PBEsol+D3(BJ) run on (10-10) AlIn2Ga3As6 surface in No. 157, 12.3 Å slab finished: ionization potential = 4.98 eV
PBE0@PBE run on (100) In2AlAs3 surface in No. 119, 8.5 Å slab finished: ionization potential = 5.72 eV
PBE run on (100) Ga2AlSb3 surface in No. 119, 8.8 Å slab finished: ionization potential = 4.67 eV
PBEsol+D3(BJ) run on (10-10) layered hexagonal aluminium nitride surface, 14.3 Å slab finished: ionization potential = 4.64 eV; vs lab value: AlN (P63mc): ionisation energy 9.5 eV (air-exposed epitaxial film, unchanged after sputter and anneal, synchrotron ARUPS)
RPBE run on (100) orthorhombic zinc(II) chloride surface, 6.4 Å slab finished: ionization potential = 7.30 eV
LDA run on ScSbSe2Te in R3m, sheet, 1 layer (remark: doubtful) finished: ionization potential = 5.78 eV
r2SCAN run on (10-10) Ga5AlN6 surface in No. 157, 9.5 Å slab finished: ionization potential = 6.11 eV
WC run on lutetium sesquioxide (Lu2O3), (0001)-oriented film, about 12 Å thick, with sulfur in place of the outermost oxygen finished: ionization potential = 7.22 eV
HSE06@PBE run on BiSbI6 in No. 146, 2D form, 3 ML finished: ionization potential = 6.49 eV
HSE06@PBE run on (11-20) wurtzite zinc telluride surface in No. 186, 4.3 Å slab finished: ionization potential = 6.16 eV; vs lab value: ZnTe (F-43m): ionisation energy 5.79 eV
HSE03 run on In3As2Sb in P3m1, (11-20) surface, 4.4 Å film finished: ionization potential = 5.27 eV
r2SCAN run on zirconium titanate (ZrTiO4) in No. 4, (001) slab, 15.4 Å slab finished: ionization potential = 4.39 eV
PBEsol run on TaNbO5 in Cm, (010) surface, 9.6 Å film finished: ionization potential = 6.03 eV
PBEsol+D3(BJ) run on CuPt-ordered Ga2PAs in R3m, (11-20) surface, 9.8 Å film finished: ionization potential = 5.09 eV
r2SCAN run on InGa5Te5Se, 2D form (remark: doubtful) finished: ionization potential = 5.50 eV
LDA run on (110) zinc-blende ZnS surface in No. 216, 15.1 Å slab finished: ionization potential = 6.05 eV; vs lab value: ionisation energy 7.5 eV ((110) face, photoemission)